## NaV<sub>2</sub>O<sub>4</sub> (Pmmn)
r2SCAN+U results
average volume per atom: 11.9 A^3/atom
measured: NaV2O4 (C2/c): volume 11.58 Å³/atom (293 K, diffraction)

## CaCuMg<sub>30</sub>O<sub>32</sub> (P4/mmm)
r2SCAN+U results
average volume per atom: 9.4 A^3/atom

## Li<sub>4</sub>Ni<sub>3</sub>Fe(PO<sub>4</sub>)<sub>4</sub> (Pm)
r2SCAN+U results
average volume per atom: 9.9 A^3/atom

## GaGe3C3N (Pm)
r2SCAN results
average volume per atom: 11.8 A^3/atom

## BiInSe (Pnma)
r2SCAN+rVV10 results
average volume per atom: 30.6 A^3/atom

## CdAsP (I2<sub>1</sub>2<sub>1</sub>2<sub>1</sub>)
r2SCAN results
average volume per atom: 23.8 A^3/atom

## Ag<sub>2</sub>MgGeO<sub>4</sub> (Pc)
r2SCAN+rVV10 results
average volume per atom: 13.6 A^3/atom

## Sb2Se (P-3m1)
HSE06+D3 results
average volume per atom: 26.9 A^3/atom

## ZrAuCd (P63/mmc)
r2SCAN results
average volume per atom: 19.8 A^3/atom

## Cd<sub>2</sub>AuGaSe<sub>4</sub> (Cm)
r2SCAN+rVV10 results
average volume per atom: 25.4 A^3/atom

## eta-carbide-type Zr<sub>3</sub>Zn<sub>3</sub>O
r2SCAN results
average volume per atom: 15.8 A^3/atom

## CaPdCu (Imma)
r2SCAN results
average volume per atom: 17.7 A^3/atom

## GeSi<sub>7</sub>O<sub>16</sub> (Immm)
r2SCAN results
average volume per atom: 8.0 A^3/atom

## Sr<sub>3</sub>TaAs<sub>3</sub>O (Pnma)
r2SCAN results
average volume per atom: 28.0 A^3/atom
measured: volume 27.70 Å³/atom (293 K, diffraction)

## Zr<sub>2</sub>ZnN (P6<sub>3</sub>/mmc)
PBEsol results
average volume per atom: 15.9 A^3/atom

## La2Mg6Sn3 (P-62m)
r2SCAN results
average volume per atom: 26.5 A^3/atom